Calculated properties

[DFT-LDA] ordered Si0.5Ge0.5(11-20) slab (R-3m), H-passivated thin film, t = 7.9 Å: electron affinity (EA) = 3.6 eV
[r2SCAN+D3(BJ)] Ba2N(10-11) slab (R-3m), d_slab = 10.1 Å: computed band gap = 0.0 eV; vs measured: bulk Ba2N (R-3m): band gap 0 eV (metallic, no gap)
[GGA-PBE] CrMoN2 (P63/mmc) (remark: doubtful): N(E) within ~0.4 eV of E_F = 0.643 states/eV per atom
[GGA-PBE] ceria (CeO2) (Fm-3m), Cl dopant on an O site (ClO), sublattice concentration 1/16: unit-cell edge length a = 5.564 Å, avg. dopant–NN distance (4 neighbors) = 2.579 Å, change in cell volume per atom = 5.597 %
[PBE0@PBE] In4Al3GaSe4Te4, sheet (remark: doubtful): ionization energy = 5.7 eV
[GGA-PBE] PtMn (P4/mmm), neutral Mn vacancy, 32-atom cell: N(E) within ~0.4 eV of E_F = 0.570 states/eV per atom, spin polarization near E_F = 3.76 %, total magnetic moment per cell = 4.24 μ_B, highest spin magnetic moment among all atomic sites = 3.712 μ_B
[GGA-PBEsol] SrBiS2F, ultrathin sheet: unit-cell edge length a = 3.993 Å, thickness between the outermost atoms = 10.87 Å
[GGA-PBE] In3GaSe3S3 (P1): computed band gap = 0.0 eV
[SCAN] InAs, (110)-oriented slab, around 11 angstroms thick, outermost arsenic swapped out for antimony: electron affinity (EA) = 4.0 eV
[r²SCAN] AgInTe2 (I-42d), (110) surface, 7.0 Å film: electron affinity (EA) = 4.1 eV
[GGA-PBE] Ge2HfSiN4O2 (P1): average bond length from Hf to its 4 closest atoms = 2.028 Å
[GGA-PBE] CoFe (R-3m), (11-20) surface, 6.4 Å film: work function φ = 4.2 eV
[r²SCAN] TiTaNb2N4 (P3m1), C dopant on a N site (CN) (next to 3 Ta and 3 Ti), biaxial ε_∥ = +1.5% on (0001), 6.25% C: N(E) within ~0.4 eV of E_F = 0.302 states/eV per atom
[DFT-LDA] Se3S (Im-3m): mean atomic volume = 20 Å³ per atom
[vdW-DF-C09] ordered Rb0.5K0.5Br0.5I0.5 (R3m), Te dopant on a Br site (TeBr), sublattice concentration 1/7: computed widest DOS gap near the Fermi level E_F = 3.129 eV, computed energy gap between occupied and unoccupied states = 0.069 eV
[HSE06@PBE] In3P2As (P3m1): computed band gap = 0.8 eV
[GGA-PBEsol] ThO2 (I4/mmm), F dopant on an O site (FO), doped at 1 in 16, biaxially strained by -2% in the (001) plane: unit-cell edge length a = 3.854 Å, cell length c = 5.656 Å, avg. dopant–NN distance (4 neighbors) = 2.459 Å, change in cell volume per atom = 0.464 %
[GGA-PBEsol] wurtzite CdS (P63mc), Sb dopant on a S site (SbS), sublattice concentration 1/18: computed widest DOS gap near the Fermi level E_F = 0.478 eV, computed energy gap between occupied and unoccupied states = 0.000 eV; vs measured: undoped CdS (P63mc): band gap 2.42 eV (bulk)
[GGA-PBEsol] Ti3CrN4(010) slab (C2/m), d_slab = 4.4 Å: mean NN distance = 1.993 Å, slab thickness between the outermost nuclei = 2.971 Å, minimum nearest-neighbour distance = 1.945 Å
[MACE-MPA-0 (machine-learned potential)] Ga4Se3S (P3m1), Pb substituting for Ga (site 2 of 4), 1 in 16 (remark: doubtful: it includes the strain energy of another functional's geometry): energy of substitution = 1.5 eV
[PET-OMat-S (machine-learned potential)] ordered FeSe0.125S0.125Te0.75 (Amm2): G_H = 18.13 GPa, isotropic Young's modulus in the Voigt–Reuss–Hill (VRH) scheme = 44.71 GPa, ω_max(Γ) of the simulation cell = 361.8 cm-1, Poisson's ratio (Voigt–Reuss–Hill average) = 0.233, longitudinal sound speed in the polycrystalline material = 2.897 km s⁻¹, transverse acoustic velocity v_T in polycrystalline form = 1.709 km s⁻¹
[PET-OMAD-S+D3(BJ) (machine-learned potential)] Bi2Te2S (R-3m), ultrathin sheet, 1L: cleaving energy = 0.7 J/m²
[HSE06@PBE] WSSe, neutral S on the W site (SW) in a sheet, 36-atom host supercell (remark: doubtful): ionization energy = 4.9 eV
[RPBE] YNbO4 (P2/c): electron effective mass = 2.02 m0
[GGA-PBEsol] KAgSb2S4 (C2): mean atomic volume = 26 Å³ per atom
[GGA-PBE] ZrSnTe4 (P3m1), neutral O interstitial, 24-atom cell, from the pure elements (remark: doubtful: it includes the strain energy of another functional's geometry): E_form = -2.3 eV
[GGA-PBEsol] Cs2CdSe2O6 (R-3m): unit-cell edge length a = 5.826 Å, cell length c = 20.70 Å, density = 5.176 g cm⁻³, mean NN distance = 2.045 Å, average bond length from Se to its 3 closest atoms = 1.722 Å; vs measured: a = 5.825, c = 20.801 Å (298 K, diffraction)
[PBE+rVV10L+U] ordered BaZr0.5Ti0.5O3 (Fm-3m) (remark: doubtful: it includes the strain energy of another functional's geometry): excess enthalpy over a mechanical mixture of Pm-3m BaTiO3 and Pm-3m BaZrO3 = -6.933 meV/atom
[MACE-MPA-0 (machine-learned potential)] GaB3Sb2P2 (Cmm2) (remark: doubtful: it relaxed to a cell whose proportions differ from the given one's by over 8%): mean atomic volume = 17 Å³ per atom
[HSE] CsPbCl3 (R3m): computed band gap = 2.7 eV
[GGA-PBE] AgScS2(11-20) slab (R3m), d_slab = 7.5 Å: mean NN distance = 2.436 Å, slab thickness between the outermost nuclei = 6.288 Å, minimum nearest-neighbour distance = 2.382 Å
[DFT-LDA] CdI2-type MgI2 (P-3m1), neutral Mg on the I site (MgI), supercell of 27 atoms, under iodine-rich conditions (remark: doubtful: it includes the strain energy of another functional's geometry): E_form = 9.8 eV